DFT results

| crystal | space group | case | theory | remark | result | experimental value |
|---|---|---|---|---|---|---|
| As4Cu3MnSr2 | P-4m2 | P substitutional on As (site 2 of 3), sublattice concentration 1/16 | GGA-PBEsol | not the ground state | density of states within about 0.4 eV of the Fermi energy 0.361 states/eV per atom; electron spin polarization in an energy window around E_F -15.28 %; total spin moment per cell 17.43 μB; largest local spin magnetic moment μ_spin 3.712 μB | - |
| O3SrTc | C2/m | (110) surface, 10.4 Å slab | r²SCAN | - | calculated min. direct gap 0.946 eV | - |
| GeTe | Pnma | - | rev-vdW-DF2 | - | volume per atom 26.7 Å3/atom | GeTe (Fm-3m): volume 26.81 Å³/atom (diffraction) |
| Sr3Mg2 | P4/mmm | (110) surface, 11.8 Å film | AM05 | - | electron work function 1.56 eV | - |
| Sc2HfInC | P4/mmm | - | GGA-PBEsol | - | density of states within about 0.4 eV of the Fermi energy 0.401 states/eV per atom | - |
| MgSc2Hf | P4/mmm | (110) surface, 11.3 Å film | r²SCAN | - | electron work function 3.40 eV | - |
| Mg2Al2Se3Te2 | P-3m1 | - | HSE06+D3 | - | conduction-band effective mass 0.31 m₀ | - |
| orthorhombic ruthenium diboride | - | Ga substitutional on B, sublattice concentration 1/16 | r²SCAN | - | density of states within about 0.4 eV of the Fermi energy 0.247 states/eV per atom | - |
| Hf2MoO10W | Pm | - | PET-MAD-S 1.6 (machine-learned potential) | - | volume per atom 12.9 Å3/atom | - |
| Cu3Ni4Pd | P2/c | Ag substitutional on Pd, sublattice concentration 1/4 | r²SCAN | doubtful: the average over energy may be far from the value at the Fermi level itself, and can even change the other way | electron spin polarization in an energy window around E_F -62.30 % | - |
| Pd2CdIn5 | Amm2 | - | r²SCAN | - | density ρ 8.702 g/cm^3; mean NN distance 2.796 angstrom; cell parameter a 8.744 angstrom; unit-cell edge length b 4.003 angstrom; lattice parameter c 9.806 angstrom; mean separation ⟨d⟩ between indium and its 3 closest neighbors 2.832 angstrom | - |
| Mg2Pd3Sb | P-3m1 | (10-10) surface, 11.7 Å film | vdW-DF3-opt1 | - | density of states within about 0.2 eV of the Fermi energy 0.411 states/eV per atom | - |
| Sb4Se3 | R-3m | - | r2SCAN+D3(BJ) | - | E_f -0.19 eV/atom | - |
| C5Ge2Si7 | Imm2 | Sb substitutional on Ge, sublattice concentration 1/4 | LDA | doubtful: it includes the strain energy of another functional's geometry | substitution energy E_sub 1.27 eV | - |
| Ag2Pt3 | I4/mmm | (001) surface, 10.1 Å slab | LDA | - | electron work function 4.84 eV | - |
| AuBi2Ca | P4/nmm | - | GGA-PBEsol | - | volume per atom 25.9 Å3/atom | - |
| Cu2OTi4 | Fd-3m | Cd substitutional on Cu, sublattice concentration 1/8 | GGA-PBEsol | - | density of states within about 0.4 eV of the Fermi energy 0.893 states/eV per atom; total spin moment per cell 0.000 μB; largest local spin magnetic moment μ_spin 0.000 μB | - |
| GaLaRh | P4/nmm | (100) surface, 4.3 Å slab | mBEEF | doubtful: it includes the strain energy of another functional's geometry | surface energy σ 0.97 J/m² | - |
| Nb4Pd3Pt9 | Cm | - | PET-OMat-S (machine-learned potential) | - | bulk modulus B_0 232 GPa | - |
| Nb14RhW | Cmmm | neutral W-on-Nb antisite (site 3 of 6), vs. pure elements, 32 atoms/cell | GGA-PBEsol | - | defect formation energy -0.09 eV | - |
| Mg4PtSi2 | R-3m | (11-20) surface, 11.0 Å film | r²SCAN | - | mean NN distance 2.545 angstrom; film thickness (nucleus to nucleus) 8.930 angstrom; closest atom–atom distance 2.354 angstrom | - |
| AgCrSrTe3 | P21/m | (001) surface, 9.4 Å slab | HSEsol | - | net magnetization 0.50 μ_B/atom | - |
| Ir2MgZn6 | R-3m | - | r²SCAN | - | E_f -0.21 eV/atom | - |
| Al2Mo2Ti | - | (100)-oriented slab, approximately 10 Å thick, indexed in the ordered unit cell, with Co on the outermost Al sites | BEEF-vdW | - | density of states within about 0.2 eV of the Fermi energy 0.955 states/eV per atom; electron spin polarization in an energy window around E_F -11.14 %; largest local spin magnetic moment μ_spin 1.279 μB | - |